Simulation summary

HSE06 run on Li6HfZr2N6 (P-31m) finished: calculated energy band gap = 2.8 eV
r2SCAN run on Zn4InGaO7 (P63/mmc) finished: net magnetization = 0.0 Bohr magnetons per atom
r2SCAN run on Nb4O5 (P4_2/nmc), (201) facet (remark: on (201), next to Nb) finished: r2SCAN CH4* dissociation barrier = 0.33 eV, r2SCAN E_act for surface dissociation of CH4 (gas-phase initial state) = 0.189 eV, DFT-r2SCAN energy of side-by-side CH4 dissociation products = -0.64 eV, transition-state (TS) energy for CH4 splitting at the r2SCAN level = 0.19 eV
r2SCAN run on Y3RuCu2 (P4/mmm) finished: root mean square Fermi velocity = 5.51 10⁵ m/s, plasma frequency ω_p along a = 4.53 eV, Drude plasma frequency for E ∥ b = 4.53 eV, ω_p,c = 4.77 eV
r2SCAN run on Hf2TaC3 (P-3m1) finished: net magnetization = 0.0 Bohr magnetons per atom
r2SCAN run on CsCdInTe3 (Cmcm) finished: bulk modulus K = 18 GPa
HSE06 run on PbAc2I2 (R-3m) finished: calculated smallest direct gap = 0.88 eV
r²SCAN+rVV10 run on Ba2TiS4 (Pnma) finished: volume = 27 Å^3/atom [experiment: volume 27.27 Å³/atom (diffraction)]
PBEsol run on Sc4V23NiGe24 (C2) finished: density ρ = 6.88 g/cm³, decomposition energy (negative if stable) = 14 meV atom⁻¹, electronic density of states at the Fermi level N(E_F) = 0.36 per eV per atom
the study of a defect in DD-RSH-CAM (with r²SCAN+rVV10's lattice and size correction) run on antiperovskite Sr3GeO (Pnma), Si_i finished: DD-RSH-CAM acceptor transition level of the defect relative to the valence band maximum = 0.05 eV, DD-RSH-CAM depth of the defect's deepest level from the nearer band edge = 0.21 eV
r²SCAN+rVV10 run on La6CoO12 (R-3) finished: density ρ = 6.12 g/cm³, decomposition energy (negative if stable) = 138 meV atom⁻¹, atomization energy per atom = 6.45 eV per atom
r²SCAN+rVV10 run on Ho3SnSe2 (Immm) (remark: 4f moments left out) finished: net magnetization = 0.0 Bohr magnetons per atom
r2SCAN run on NbSe (Fm-3m), without spin polarization finished: density ρ = 7.64 g/cm³, atomization energy per atom = 4.64 eV per atom, electronic density of states at the Fermi level N(E_F) = 1.149 per eV per atom
HSE06+D3 run on rutile SnO2 (P42/mnm) finished: net magnetization = 0.0 Bohr magnetons per atom
r²SCAN+rVV10, against HSE06's band edges run on In4As3P (Pmm2), interstitial Ga finished: min(E_T − E_V, E_C − E_T) for the deepest defect level = 0.24 eV
r²SCAN+rVV10 run on beta-NaFeO2-type LiGaS2 finished: density ρ = 2.95 g/cm³, decomposition energy (negative if stable) = -97 meV atom⁻¹, atomization energy per atom = 3.89 eV per atom [experiment: density 2.94 g/cm³ (calculated X-ray density)]